Computed values

[PBEsol] CdMnO2 (R-3m, No. 166), (0001)-plane biaxial strain: +2.4%: largest spin moment on one atom = 4.352 μB
[PBEsol] Pb2SeTe (Imma, No. 74): volume = 30.7 Å³ per atom
[PBEsol] Cr4ZnSiC2 (P-6m2, No. 187), (0001)-plane biaxial strain: -1.6%: density of states within about 0.2 eV of the Fermi level = 0.717 states/eV per atom, energy relative to the unstrained cell = 6.628 meV/atom, mean in-plane stress, positive in tension = -5.923 GPa
[PBEsol] A15 Mo3Ga (Pm-3n, No. 223), under 4.5 GPa pressure: density of states within about 0.2 eV of the Fermi level = 0.434 states/eV per atom
[RPBE] V2SSe2 (P-3m1, No. 164): density of states within about 0.2 eV of the Fermi level = 0.658 states/eV per atom, spin polarisation near the Fermi level = 99.83 %, largest spin moment on one atom = 1.843 μB
[PBE] ZB indium(III) phosphide, -1% uniaxial strain parallel to [110]: calculated smallest direct gap = 0.628 eV [expt.: unstrained InP (zincblende, F-43m): band gap = 1.42 eV (direct)]
[PBE] GaBAsSb (R3m, No. 160) (remark: without LO-TO splitting): highest zone-center phonon frequency = 692 cm⁻¹
[optB88-vdW] Sc2CoIrO6 (C2/m, No. 12) (remark: doubtful): mean electron effective mass = 2.93 electron masses
[PBE+rVV10L] Zr2NS (P4/mmm, No. 123): density of states within about 0.2 eV of the Fermi level = 0.544 states/eV per atom, mean Fermi velocity = 7.823 10⁵ m/s
[TPSS] LaIn2Bi2As (P-6m2), at 1 GPa (remark: doubtful): density of states within about 0.2 eV of the Fermi level = 0.121 states/eV per atom
[PBE+D3(BJ)] NaInBr4 (P3m1, No. 156), -1.5% uniaxial strain parallel to [11-20]: mean transverse strain = 0.542 %
[PBEsol] TiWVC2 (R3m, No. 160): volume = 10.9 Å³ per atom
[rev-vdW-DF2] TiMoTe4 (P-6m2, No. 187), under biaxial strain of +3% in the (0001) plane, other dimensions fixed: mean distance to the nearest neighbour = 2.789 Å, shortest distance from Mo to its first shell of neighbours = 2.781 Å, longest distance from Mo to its first shell of neighbours = 2.781 Å
[PBEsol] CuMnAs (Pmm2, No. 25), (001)-plane biaxial strain: +0.5%: net magnetic moment = 0.96 μB per atom
[r²SCAN] Zn2SeTe (R3m, No. 160) (remark: without LO-TO splitting): highest zone-center phonon frequency = 209 cm⁻¹
[revTPSS] YNi2Si2 (I4/mmm): volume = 14.6 Å³ per atom [expt.: volume = 14.97 Å³/atom (diffraction)]
[PBEsol] W2MoO9 (Cmmm, No. 65), sheared by +3.38% between the [001] and [100] axes (remark: doubtful: the gap is so narrow that the bands may be inverted): hole mass (harmonic mean over directions) = 1.865 m_e
[r²SCAN] gallium (Ga), two-dimensional (2D) nanosheet: density of states within about 0.4 eV of the Fermi level = 0.376 states/eV per atom, highest zone-centre vibration of the computed cell = 204.3 cm⁻¹
[PBEsol] TaNbCN (P3m1), +1.2% biaxial strain in the (0001) plane: lattice constant a = 3.046 Å, lattice constant c = 5.407 Å, density = 11.46 g/cm³, mean distance to the nearest neighbour = 2.208 Å, shortest distance from Nb to its first shell of neighbours = 2.204 Å, longest distance from Nb to its first shell of neighbours = 2.238 Å
[PBE] SnGe7 (P-43m, No. 215): volume = 25.4 Å³ per atom
[PBE] Sn3Sb2 (Pn-3m) (remark: doubtful: the k-mesh, or the interpolation on it, may be too coarse): density of states within about 0.2 eV of the Fermi level = 0.312 states/eV per atom
[PBEsol] Fe3Ni3AlSb (Amm2, No. 38), (001)-plane biaxial strain: -1.5%: lattice constant a = 4.058 Å, lattice constant b = 5.045 Å, lattice constant c = 9.218 Å, density = 8.664 g/cm³, mean distance to the nearest neighbour = 2.449 Å, shortest distance from Al to its first shell of neighbours = 2.502 Å
[PBE+U] KNiW2O8 (P-3m1): formation energy = -1.85 eV per atom
[PBEsol] cadmium telluride (CdTe) (P6422, No. 181) (remark: doubtful: the gap is so narrow that the bands may be crossed or inverted): calculated band gap = 0.09 eV [expt.: CdTe (zinc blende, F-43m): band gap = 1.5 eV]
[PBE] Ru2CoAl3 (Pmmm, No. 47): bulk modulus = 194 GPa
[LDA] Ti2TaVSi4 (Pmm2, No. 25), (001)-plane biaxial strain: +1.5%: calculated band gap = 0.00 eV
[r²SCAN] Zr2Al3C4 (P63/mmc, No. 194): lattice constant a = 3.348 Å, lattice constant c = 22.21 Å, density = 4.796 g/cm³, mean distance to the nearest neighbour = 2.108 Å, shortest distance from Al to its first shell of neighbours = 1.933 Å, longest distance from Al to its first shell of neighbours = 2.050 Å [expt.: Zr2Al3C4 (P63/mmc): a = 3.34 Å (film, in-plane X-ray diffraction); Zr2Al3C4 (P63mc): density = 4.73 g/cm³ (ceramic)]
[PBEsol] CoCu2Ni (Cm, No. 8): density = 9.301 g/cm³, mean distance to the nearest neighbour = 2.425 Å, lattice constant a = 8.210 Å, lattice constant b = 2.471 Å, lattice constant c = 4.364 Å, β of the conventional cell = 99.31 °
[bond-order (force field)] wurtzite gallium(III) arsenide (P63mc, No. 186), -2.25% uniaxial strain parallel to [11-20] (remark: without LO-TO splitting): highest zone-center phonon frequency = 314 cm⁻¹ [expt.: GaAs (P63mc): highest zone-centre phonon = 267 cm⁻¹ (nanostructure, Raman scattering at room temperature)]
[PET-MAD-S 1.6 (machine-learned potential)] rocksalt lead(II) telluride (Fm-3m, No. 225), +0.5% uniaxial strain parallel to [001]: volume = 35.3 Å³ per atom [expt.: unstrained PbTe (Fm-3m): volume = 33.61 Å³/atom (298 K, diffraction)]
[PET-OMAD-S (machine-learned potential)] In3AlAsSb3 (Pmm2, No. 25): shear modulus (Hill average) = 22.96 GPa, Young's modulus (Hill average) = 58.95 GPa
[PBEsol] niobium diselenide (NbSe2), two-dimensional (2D) nanosheet, biaxially strained in plane by +3.6%: work function = 5.70 eV